Calculated properties

Calculations on MgLiN [P4₂/mmc] with vdW-DF3-opt1 yield a volume of 11 Å³/atom. With r²SCAN+D3(BJ), we obtain for Nb₃S₅Te [Cm] a volume of 21 Å³/atom. With PBEsol, we obtain for Sn₄Si₃C [P3m1] a volume of 24 Å³/atom. With PET-OMat-S (machine-learned potential), we obtain for half-Heusler LiZnAs [F-43m] a volume of 18 Å³/atom. Calculations on ZrTiCoPd [P4mm] with HSE06 yield a volume of 15 Å³/atom. With MACE-MPA-0+D3(BJ) (machine-learned potential), we obtain for AlSeH [P1] a volume of 20 Å³/atom. With HSEsol, we obtain for Ti5VC3 [P31m] a volume of 12 Å³/atom. Calculations on BAl₂P₃ [Immm] with HSE06 yield a volume of 14 Å³/atom. With PBEsol, we obtain for V₂CuS₄ [Imm2] (at p = 10 GPa) a volume of 14 Å³/atom. Calculations on NiIn2 [Fm-3m] with vdW-DF-cx yield a volume of 19 Å³/atom. Calculations on LiPt2Au9 [P-3m1] with PBEsol yield a volume of 16 Å³/atom. Calculations on HfTi₂PtAu₂Al₃ [Amm2] with PBEsol yield a volume of 17 Å³/atom. Calculations on InSb with PBEsol yield a volume of 35 Å³/atom. As measured, it has a volume of 33.98 Å³/atom (diffraction). With rSCAN, we obtain for rock-salt PbSe [Fm-3m] (-1.2% uniaxial strain along [111]) a volume of 29 Å³/atom. Experiment gives unstrained PbSe (Fm-3m) a volume of 28.71 Å³/atom (diffraction). With SevenNet-0 (machine-learned potential), we obtain for YCu₄Zn₂ [I4/mmm] (ε_biax = +1.5% in the (001) plane) a volume of 15 Å³/atom. Calculations on Zn3PdAg [C2/c] with PBEsol yield a volume of 14 Å³/atom.